First-principles data

Task: estimate the DFT (r2SCAN) result for a neutral Si vacancy defect (Vac_Si) (site 3 of 3) in TaSi3C4 (#8) (24-atom cell, from the pure elements) (remark: doubtful: a label or description may not fit the structure that was computed).
Answer: defect formation energy 0.52 eV

Task: estimate the HSEsol result for HfGeSn4N8 (#6) (remark: doubtful: it includes the strain energy of another functional's geometry).
Answer: energy of mixing from GeSn2N4 and HfSn2N4 in the P21/m structure 29.45 meV/atom

Task: estimate the DFT (PBEsol) result for the (11-20) surface of scandium niobium carbide (ScNbC2) (#166) (4.8 Å film).
Answer: mean distance to the nearest neighbour 2.160 Å, distance between the film's outermost nuclei 3.131 Å and shortest distance between two atoms 2.117 Å

Q: What does DFT (PBE) give for ordered K1.5Na0.5Se (#115)?
A: The density is 2.316 g/cm³, the mean distance to the nearest neighbour is 3.245 Å, the lattice constant a is 5.329 Å, the lattice constant c is 7.529 Å, the mean distance from K to its 4 nearest neighbours is 3.281 Å and the mean distance from Na to its 4 nearest neighbours is 3.209 Å.

Task: estimate the DFT (PBE) result for the ordered W0.5Mo0.5N(11-20) surface (#156) (8.7 Å film).
Answer: work function 4.12 eV

Task: estimate the DFT (PBE) result for gallium scandium aluminum nitride (Ga3Sc2AlN6) (#157).
Answer: mean electron mass 0.23 electron masses

Experimentally, GaN (P63mc) has an ionisation energy of 7.5 eV (p-type; sum of electron affinity and band gap).
Q: What does DFT (r2SCAN) give for the (10-10) surface of wurtzite GaN (P63mc) (5.5 Å film)?
A: The ionization potential is 5.99 eV.

Q: What does PBE+D3 give for the Ga3PAs2(010) surface (#44) (5.9 Å film)?
A: The surface energy is 0.82 J/m².

Task: estimate the DFT (PBE) result for the M'-YTaO4(010) surface (#13) (5.5 Å film).
Answer: ionization potential 7.64 eV

Q: What does DFT-LDA give for In3As2Sb (#6)?
A: The theoretical gap between filled and empty levels is 0.042 eV.

Task: estimate the DFT (r2SCAN) result for Si2CSn (#8).
Answer: energy of formation 0.46 eV per atom

Q: What does DFT (PBE) give for neutral antisite Ga on the Sb sublattice (Ga_Sb) in CuAu-ordered In0.5Ga0.5Sb (32-atom cell)?
A: The mean outward shift of the defect site's first shell of neighbours is -0.167 Å and the largest shift of a host atom is 0.243 Å.

Q: What does DFT (PBE) give for the (010) surface of PbHfS3 (Pnma) (3.8 Å film)?
A: The electron affinity is 4.10 eV.

Task: estimate the DFT-LDA result for the (001) surface of bridgmanite (MgSiO3) (#62) (9.5 Å film).
Answer: surface energy 1.76 J/m²

Q: What does EAM (force field) give for L12-ordered AgAu3?
A: The shear modulus (Hill average) is 32.22 GPa, the Young's modulus (Hill average) is 90.43 GPa, the highest zone-centre vibration of the computed cell is 149.3 cm⁻¹, the energy of mixing from Ag and Au in the Fm-3m structure is -3.974 meV/atom, the Poisson's ratio (Hill average) is 0.403 and the longitudinal speed of sound in a polycrystal is 3.395 km/s.

Q: What does DFT (r2SCAN) give for the (11-20) surface of scandium indium aluminum nitride (Sc2InAlN4) (#166) (4.7 Å film)?
A: The electron affinity is 3.21 eV.

Q: What does DFT (PBEsol) give for ordered Hf0.75Zr0.25N (#65) (under +0.75% of biaxial strain in the (001) plane ({110} on the underlying cubic axes))?
A: The density of states within about 0.4 eV of the Fermi level is 0.300 states/eV per atom.

Task: estimate the rigid-ion Morse (force field) result for barium calcium zirconium oxide (BaCaZr2O6) (#44).
Answer: volume 14.0 Å³ per atom

Q: What does DFT (PBE) give for a Ge dopant on an Al site (Ge_Al) in B2 IrAl (#221) (12.5% Ge) (remark: doubtful)?
A: The density of states within about 0.4 eV of the Fermi level is 0.440 states/eV per atom.

Q: What does DFT (PBE) give for a neutral Ru vacancy defect (Vac_Ru) in intermetallic RuCuAl4 (#166) (24-atom cell)?
A: The density of states within about 0.4 eV of the Fermi level is 0.391 states/eV per atom.

Task: estimate the r2SCAN+rVV10 result for an Al dopant on a Ge site (Al_Ge) (site 3 of 4) in ordered GeS0.25Se0.75 (#6) (1 in 16).
Answer: lattice constant a 4.517 Å, lattice constant b 3.752 Å, lattice constant c 10.81 Å, mean distance from the doped site to its 3 nearest neighbours 2.460 Å and change in volume per atom -0.333 %

When SnO (P4/nmm) is measured, the ionisation energy is 4.65 eV (film, p-type, measured in air, photoelectron spectroscopy in air).
Q: What does r2SCAN+rVV10 give for a sheet of alpha-SnO (P4/nmm) (1 layer)?
A: The ionization potential is 5.76 eV.

Q: What does DFT (PBE) give for a sheet of FeI2 (under +0.5% of biaxial strain in its plane) (remark: not the ground state)?
A: The work function is 5.02 eV.

Q: What does DFT (PBEsol) give for gallium aluminum arsenide (GaAl2As3) (#156)?
A: The lattice constant a is 4.022 Å, the lattice constant c is 9.844 Å, the density is 4.195 g/cm³, the mean distance to the nearest neighbour is 2.461 Å and the shortest distance between two atoms is 2.459 Å.

Task: estimate the DFT-LDA result for a freestanding sheet of BiSbSe2Te (#10) (1 layer) (remark: doubtful).
Answer: hole mass (harmonic mean over directions) 0.428 m_e

Task: estimate the DFT (PBEsol) result for a P dopant on a Si site (P_Si) (site 5 of 5) in ordered Sn0.25Ge0.125Si0.625 (#160) (1 in 20) (remark: doubtful: it includes the strain energy of another functional's geometry).
Answer: substitution energy 0.32 eV

Task: estimate the DFT (r2SCAN) result for a Mo dopant on a Ta site (Mo_Ta) in titanium tantalum silicide (TiTaSi2) (#187) (1 in 9).
Answer: lattice constant c 8.217 Å, mean distance from the doped site to its 12 nearest neighbours 2.778 Å and change in volume per atom -0.390 %

In the lab, K2S (Fm-3m) shows a volume of 33.65 Å³/atom (diffraction).
Q: What does DFT-LDA give for K2S (Fm-3m)?
A: The volume is 31.2 Å³ per atom.

Task: estimate the DFT (r2SCAN) result for W substituting for Ti in TiCo2Be (Fm-3m) (12.5% W) (remark: doubtful).
Answer: density of states within about 0.4 eV of the Fermi level 0.335 states/eV per atom

Q: What does DFT (r2SCAN) give for the CaAl2Si2-type BaCd2As2(10-11) surface (#164) (6.9 Å film)?
A: The ionization potential is 4.34 eV.

Task: estimate the DFT-LDA result for intermetallic Pd2Ni5 (#12).
Answer: density of states within about 0.2 eV of the Fermi level 1.682 states/eV per atom, spin polarisation near the Fermi level -68.64 % and largest spin moment on one atom 0.652 μB

Task: estimate the DFT (PBEsol) result for Cd2Zn2SnGe3O12 (R3).
Answer: volume 11.0 Å³ per atom